First-principles data

MnRu4Pb3 [I4/mmm], +0.8% biaxial strain in the (001) plane by DFT-r2SCAN => lattice constant a 4.624 Å, lattice constant c 12.81 Å, density 13.10 g/cm³, mean distance to the nearest neighbour 2.783 Å, shortest distance from Mn to its first shell of neighbours 2.795 Å, longest distance from Mn to its first shell of neighbours 2.795 Å
C6Cl4O2 [P21/c], +1.5% biaxial strain in the (001) plane by HSE06+D3 => lattice constant a 8.828 Å, lattice constant b 5.926 Å, lattice constant c 8.628 Å, density 1.886 g/cm³, mean distance to the nearest neighbour 1.413 Å, shortest distance from Cl to its first shell of neighbours 1.684 Å; vs lab value: C6Cl4O2 (P21/c): a = 8.575, b = 5.69, c = 8.7 Å (single crystal, 100 K, single-crystal X-ray diffraction, on the paper's own axes)
Co$_3$V [P6$_3$/mmc] by DFT-r2SCAN => lattice constant a 4.924 Å, lattice constant c 12.00 Å, density 9.006 g/cm³, mean distance to the nearest neighbour 2.425 Å, shortest distance from V to its first shell of neighbours 2.424 Å, longest distance from V to its first shell of neighbours 2.503 Å; vs lab value: a = 5.032, c = 12.27 Å (diffraction)
HfRhGa [P-62m] by DFT-r2SCAN => lattice constant a 7.279 Å, lattice constant c 3.238 Å, density 11.77 g/cm³, mean distance to the nearest neighbour 2.661 Å; vs lab value: a = 7.237, c = 3.296 Å (Fe2P type)
hexagonal La$_2$O$_3$, +2% biaxial strain in the (11-20) plane by DFT-PBEsol => lattice constant a 3.945 Å, lattice constant c 6.157 Å, density 6.654 g/cm³, mean distance to the nearest neighbour 2.420 Å, shortest distance from O to its first shell of neighbours 2.352 Å, longest distance from O to its first shell of neighbours 2.785 Å; vs lab value: unstrained La2O3 (P-3m1): density 6500 kg/m³; unstrained La2O3 (hexagonal, P-3m1): a = 3.94, c = 6.13 Å
C$_8$H$_{10}$ [Pbca], -3% biaxial strain in the (100) plane by HSE06+D3 (remark: doubtful: two programs disagree under rVV10) => lattice constant a 6.093 Å, lattice constant c 6.757 Å; vs lab value: C8H10 (Pbca): a = 5.953, b = 16.743, c = 7.059 Å (150 K, diffraction, on the paper's own axes)
AuSbAs [P2$_1$3], at 1 GPa by DFT-r2SCAN => lattice constant a 6.469 Å, density 9.660 g/cm³, mean distance to the nearest neighbour 2.644 Å, shortest distance from Au to its first shell of neighbours 2.635 Å, longest distance from Au to its first shell of neighbours 2.758 Å, change in volume -1.067 %
VTiZr$_2$S$_8$ [P$\bar{3}$m1], at 2 GPa by r²SCAN+D3(BJ) => lattice constant a 3.493 Å, lattice constant c 22.16 Å, density 3.814 g/cm³, mean distance to the nearest neighbour 2.470 Å, shortest distance from S to its first shell of neighbours 2.405 Å, longest distance from S to its first shell of neighbours 2.522 Å